How well do first-principles methods describe La4B4Br5 (C2/m)?

Volume. In the lab it is 25.61 Å³/atom (diffraction). Calculations give 25.5 Å³/atom with r2SCAN+rVV10.